Within r²SCAN0, PtPdNa2K2As4 (C2/m) (remark: doubtful: the k-points may have missed a band edge, or a crossing of bands) is found to have a calculated electronic band gap of 2.14 eV.

A neutral interstitial He atom (He_i) in Ni2Nb2GeSi (P4mm) (24-atom supercell, referenced to the pure elements) was studied in AM05 (remark: doubtful: it includes the strain energy of another functional's geometry), where its energy of formation equals 3.88 eV.

Within optB88-vdW, Hf-site Y (YHf) in HfSe3 (P2_1/m) (substitution level 1/8) is found to have a calculated maximum gap around the Fermi energy of 0.369 eV and a calculated energy gap between occupied and unoccupied states of 0.000 eV. In the lab, undoped HfSe3 (P21/m) shows a band gap of 1.02 eV.

Within HSE06, a neutral Ga vacancy in BaSrPd2Ga2 (P-3m1) (24-atom cell, from the pure elements) (remark: doubtful: it includes the strain energy of another functional's geometry) is found to have an energy of formation of 0.92 eV.

Within vdW-DF2, Ga-site Ru (RuGa) in Ga2Te5 (I4/m) (substitution level 1/8) (remark: doubtful: it includes the strain energy of another functional's geometry) is found to have an energy of substitution of 1.89 eV.

FeHf4Si(101) surface (P4/mcc) (6.1 Å thin film) was studied in PBEsol, where its electron work function equals 3.84 eV.

Zn substituting for Ni in CoPt9Ni2 (P4/mmm) (1 in 8) was studied in PBEsol, where its energy of substitution equals -1.01 eV.

Ni2AlGe3 (C2221) was studied in SevenNet-l3i5 (machine-learned potential), where its formation enthalpy equals -0.31 eV atom⁻¹.

fcc Co was studied in PBEsol, where its DOS near EF (about ±0.4 eV) equals 1.115 states/eV per atom, its spin polarisation in the vicinity of the Fermi level equals -63.22 % and its maximum site-projected spin moment equals 1.682 μB. In experiments on Co (cubic close-packed (fcc), nanocrystalline, Fm-3m), the ordered moment is 1.8 μB (film, 21.6 nm, for Co, 300 K, SQUID magnetometry).

GaAu2MgBa (I-4m2) was studied in PBEsol, where its elastic tensor component C33 equals 79.28 GPa, its elastic tensor component C44 equals 26.20 GPa, its ν_VRH equals 0.364, its polycrystalline P-wave velocity equals 3.104 km s⁻¹, its polycrystalline transverse sound velocity equals 1.437 km s⁻¹ and its Debye temperature from elastic constants equals 168.7 K.

Ni-site Co (CoNi) (8-fold site) in Ni3Sb2As2 (P2_1/c) (substitution level 1/12) was studied in LDA (remark: doubtful: it includes the strain energy of another functional's geometry), where its energy of substitution equals 0.15 eV.

Within vdW-DF3-opt1, Mg-site Au (AuMg) (site 2 of 2) in Zn3CdMg2Te6 (P1) (substitution level 1/4) (remark: doubtful: it includes the strain energy of another functional's geometry) is found to have an energy of substitution of 2.39 eV.

Within r2SCAN, a neutral Pt vacancy defect (VPt) (next to 6 Ag and 6 Pt) in Ag2Pt3 (R-3m) (35 atoms/cell) is found to have a DOS near EF (about ±0.4 eV) of 0.776 states/eV per atom.

Within r2SCAN, a neutral Mg vacancy defect (VMg) in Ti2MgC (R-3m) (28-atom supercell, referenced to the pure elements) is found to have an energy of formation of 1.64 eV.

Within HSE06, Al-site Si (SiAl) in AlCo2Ge (Fm-3m) (substitution level 1/8) is found to have a DOS near EF (about ±0.4 eV) of 0.208 states/eV per atom, a spin polarisation in the vicinity of the Fermi level of 7.27 %, a total spin moment per cell of 12.96 μB and a maximum site-projected spin moment of 1.037 μB.

A 2D slab of HfAg2Cl6 (P-31m) (1 layer thick) was studied in r²SCAN+D3(BJ), where its cleavage energy Ecl equals 0.19 J m-2.

Cu substituting for Ir in MoIr3 (P63/mmc) (1 in 18) was studied in HSE06 (remark: doubtful: it includes the strain energy of another functional's geometry), where its energy of substitution equals 1.20 eV.

La5NS4(110) surface (I4/mmm) (5.7 Å thin film) was studied in r²SCAN+rVV10, where its DOS near EF (about ±0.2 eV) equals 0.431 states/eV per atom.

Within HSE06, CrWV3(001) surface (C2/m) (17.5 Å thin film) is found to have a calculated electronic band gap of 0.00 eV.

Within PBEsol, Hf2NiSi2 (C2/m) is found to have a Debye temperature from elastic constants of 397.9 K.

A (11-20)-oriented film of AuBa3 (ca. 14 Å thick) was studied in HSE06, where its electron work function equals 2.39 eV.

Within PET-MAD-S 1.6 (machine-learned potential), Be3ZnTe2S2 (Cmm2) is found to have a formation enthalpy of -0.74 eV atom⁻¹.

Within r2SCAN, In-site Ga (GaIn) in In3Sc10Te3 (P-62m) (substitution level 1/6) is found to have a DOS near EF (about ±0.4 eV) of 0.767 states/eV per atom.

A neutral Ge vacancy defect (VGe) (next to 3 S and 3 Te) in Sn2Ge2STe3 (R3m) (32 atoms/cell) was studied in PBEsol, where its calculated maximum gap around the Fermi energy equals 0.265 eV and its calculated energy gap between occupied and unoccupied states equals 0.000 eV.